DFT results

HSEsol predicts that Ag2InGaTe4 in I-4 (under an applied pressure of 8 GPa) has a calculated E_g of 1.53 eV. Experiment gives AgGa0.5In0.5Te2 (alloy, I-42d) a band gap of 1.12 eV (film, 295 K, optical absorption edge). r²SCAN predicts that Pt3Sn in P63/mmc (on the lattice of Ni3Sn) has an electron-phonon resistivity at 300 K of 7.6 μΩ·cm. Measurements on Pt3Sn (Pm-3m) find a resistivity of 162 μΩ cm (film, 60 nm, 295 K, DC transport on a Hall bar). r2SCAN+D3(BJ) gives ZrSn2S3Se3 in P3m1 (uniaxially strained by +0.75% along [11-20]) a minimum optical phonon frequency ω_min at the Γ point (imaginary modes negative) of 20.48 cm-1. r2SCAN+SOC predicts that FrLuSe2 in P63/mmc has an effective mass of electrons of 0.44 m0. rVV10 predicts that TaWSe2Te2 in P3m1 has an atomic volume of 24.8 Å³/atom. MACE-MPA-0 (machine-learned potential) predicts that MoCuNi2 in Pmm2 has a modulus of rigidity (Hill average) of 55.42 GPa, a VRH-averaged elastic modulus E of 151.5 GPa, a Voigt-Reuss-Hill Poisson ratio ν_VRH of 0.366, a longitudinal sound speed in the polycrystalline material of 5.326 km s⁻¹, a v_t (polycrystal) of 2.445 km s⁻¹ and a Debye temperature (elastic) of 354.4 K. r²SCAN gives LaAuSeTe in R-3m (using the LaAgSeTe cell parameters) (remark: without LO-TO splitting) a highest optical phonon frequency at Γ of 167 cm-1. PBEsol gives InMnGaF6 in P312 (+1.5% biaxial strain in the (0001) plane) (remark: without LO-TO splitting) a highest optical phonon frequency at Γ of 481 cm-1. LDA (VWN) gives Cs2KAt3 in P-3m1 (using the Rb2KAt3 cell parameters) a calculated E_g of 2.90 eV. PET-OMat-S+D3(BJ) (machine-learned potential) gives CdAlInSeTe3 in P1 a bulk modulus of 29 GPa. optPBE-vdW gives ceria (CeO2) (+0.5% isotropic strain within the (111) plane) a minimum optical phonon frequency ω_min at the Γ point (imaginary modes negative) of 255.9 cm-1. HSE06+BSE predicts that monoclinic AlNbO4 (-2% isotropic strain within the (001) plane) has a binding energy E_b of the lowest-energy direct exciton of 0.930 eV, an excitation energy of the lowest-lying bright excitonic state of 4.499 eV and a n(589 nm) with excitonic effects of 2.074.